Computed values

Crystal  Symmetry  Functional  Result  experiment
Mn8Ga3Ge  Amm2, no. 38  HISS  computed E_gap 0.0 eV  -
Heusler TiCo2Al  -  r2SCAN  a-axis length 5.799 angstrom  a = 5.847 Å